compound & symmetry & case & method & calculated energy band gap [eV] & measured \\
\hline
mullite-type Bi2Fe4O9 & - & - & rev-vdW-DF2 & 0.58 & optical gap 2.13 eV (mullite-type, powder, direct transition, calcined above 873 K, diffuse reflectance) \\
diboron trisulfide-I & - & - & revPBE+D3 & 1.73 & B2S3 (phase not stated): band gap 3.7 eV \\
tellurobismuthite (bismuth(III) telluride) & - & r2SCAN+rVV10 optimized structure & LC-ωPBE & 4.45 & band gap 0.15 eV (300 K) \\
zircon (ZrSiO4) & - & r2SCAN-optimized structure & B3LYP & 6.74 & band gap 6.5 eV (body-centred tetragonal, approximate experimental value) \\
thio-LISICON Li4GeS4 & - & r2SCAN-optimized structure & B3LYP & 3.97 & band gap 4.13 eV (orthorhombic) \\
matlockite-type bismuth oxide iodide & - & - & r²SCANh & 2.42 & band gap 1.74 eV (matlockite, indirect) \\
TlHgCl3 & Pnma & - & HSE06 & 4.08 & band gap 2.74 eV (single crystal, 292 K, optical absorption edge) \\
Zn2SiO4 & R-3 & - & PBE+D3 & 2.87 & band gap 5.4 eV (willemite) \\